First-principles data

sinoite (disilicon dinitride oxide), [100] axis strained uniaxially by -1.2% / LDA / effective mass of electrons 0.48 m_0
silicon carbide (SiC) (No. 15) / PET-OMAD-S (machine-learned potential) / average volume per atom 10.7 A^3/atom; vs experiment: SiC (27-layer polytype, R3m): volume 10.34 Å³/atom (diffraction)
Ca2TiRuO6 (P4/mmm) / PBEsol / magnetic moment per atom 0.03 μB per atom
Cu2CoSnSe4 (I-42m), -1.2% biaxial strain in the (110) plane / r2SCAN / magnetic moment per atom 0.35 μB per atom
lanthanum copper oxyselenide (LaCuOSe) (No. 129) / PBE / average volume per atom 18.3 A^3/atom; vs experiment: volume 18.19 Å³/atom (diffraction)
Zr3C (P6322) / r2SCAN / computed bandgap energy 0.00 eV
ordered Cd₀.₂Zn₀.₈Te (No. 119), P = 2 GPa / bond-order (force field) / average volume per atom 27.6 A^3/atom
PdTe2 (Pa-3), at 4 GPa / MACE-MPA-0 (machine-learned potential) / average volume per atom 23.7 A^3/atom; vs experiment: PdTe2 (P-3m1) at ambient pressure: volume 23.90 Å³/atom (113 K, diffraction)